DFT results

crystal; space group; system; functional; remark; result; observed
Mg3AuZn2; P4/mmm; Al_Zn center, site fraction 1/8; r²SCAN; -; "unit-cell parameter a 3.294 angstrom; c-axis lattice parameter 9.685 angstrom; ⟨d⟩ from the doped site to its 14 NNs 3.048 angstrom; volume change per atom 1.114 %"; -
Ca5Pd2; P-1; Zr substituting for Ca (4-fold site), 1 in 20; r²SCAN+rVV10+SOC; doubtful: it includes the strain energy of another functional's geometry; substitution energy E_sub 0.82 eV; -
ZnV2O6; Amm2; -; DD-r²SCANH; -; "computed maximum gap around the Fermi energy 4.509 eV; computed energy gap between occupied and unoccupied states 4.509 eV"; ZnV2O6 (C2/m): band gap = 2.09 eV (powder, diffuse reflectance)
Sc2RuPd; P4/mmm; -; WC; doubtful; mean density of states in a window of roughly ±0.4 eV centred on EF 0.346 states/eV per atom; -
TiO2-II; -; K substituting for Ti, 1 in 8; r²SCAN+D3(BJ)-ATM; -; "total spin moment ms of the cell 3 Bohr magnetons; highest spin moment of any atom 0.808 Bohr magnetons"; -
Ni6SnTeSe; I4mm; (100) face, 7.4 Å thick layer; DFT-LDA; doubtful: it includes the strain energy of another functional's geometry; E_surf 1.48 J/m²; -
CaMg2P2O8; P-3; -; r²SCAN; doubtful; mh* (harmonic average over directions) 4.108 m_e; -
BaLaAgS3; P21/m; -; GGA-PBEsol; -; B0 64 GPa; -
Mg4In2N; I4_1/amd; (110) face, 4.6 Å thick layer; r²SCAN; -; "average nearest-neighbor distance 2.309 angstrom; film thickness (nucleus to nucleus) 3.850 angstrom; shortest interatomic distance d_min 1.966 angstrom"; -
SrV2O6; C2/m; (010) face, 5.4 Å thick layer; r²SCAN+D3(BJ); -; ionization potential (IP) 6.86 eV; -
Sc2IrCo3; R-3m; -; optB88-vdW; -; mean density of states in a window of roughly ±0.4 eV centred on EF 1.247 states/eV per atom; -
Pt4PdZn5; P4/mmm; (110) face, 6.0 Å thick layer; DFT-LDA; doubtful; mean density of states in a window of roughly ±0.2 eV centred on EF 0.302 states/eV per atom; -
V5B2C; I4/mcm; -; PET-OMAD-S (machine-learned potential); -; "elastic stiffness c44 180.8 GPa; polycrystalline Poisson's ratio ν (Hill average) 0.212"; -
scheelite-type ScVO4; I4_1/a; Zn_V center, site fraction 1/4; GAM; -; "total spin moment ms of the cell 3 Bohr magnetons; highest spin moment of any atom 0.630 Bohr magnetons"; -
Zr2Ta2MoC5; Imm2; Se_C center (site 2 of 5), site fraction 1/15; PET-MAD-S 1.6 (machine-learned potential); -; substitution energy E_sub 0.76 eV; -
BaTiO3; C222_1; Fe_Ti center (site 1 of 2), site fraction 1/6; MS0; doubtful: it includes the strain energy of another functional's geometry; substitution energy E_sub 6.12 eV; -
RuFeTe4; P2/m; S_Te center (3-fold site), site fraction 1/16; HSE; -; "computed maximum gap around the Fermi energy 1.133 eV; computed energy gap between occupied and unoccupied states 1.133 eV"; -
Nb2TiVS5O3; Cm; -; r²SCAN; -; volume 17.2 Å³ per atom; -
Nb4Mn3Fe; Pmmm; neutral H interstitial, 32-atom cell; r²SCAN; -; "mean density of states in a window of roughly ±0.4 eV centred on EF 0.519 states/eV per atom; spin polarization P close to the Fermi level 22.86 %; total spin moment ms of the cell 5.351 Bohr magnetons; highest spin moment of any atom 1.909 Bohr magnetons"; -
MgCuP; P-62m; (10-10) face, 10.9 Å thick layer; r²SCAN+rVV10; doubtful; WF 2.98 eV; -
AuSn; Pnma; -; HISS; -; mean density of states in a window of roughly ±0.2 eV centred on EF 0.386 states/eV per atom; -
PdSnSe4; P2/m; -; r²SCAN+D3(BJ); -; average interlayer spacing 5.588 angstrom; -
Ti10PdPt; C2/m; -; r²SCAN; doubtful: the cell and its end members may not have kept one structure; E_mix (ref. Ti5Pd and Ti5Pt, both Cmmm) -2.445 meV per atom; -
Zr2Ti4VN7; Imm2; C substituting for N (site 2 of 7), 14.3% C; GGA-PBEsol; -; mean density of states in a window of roughly ±0.4 eV centred on EF 0.440 states/eV per atom; -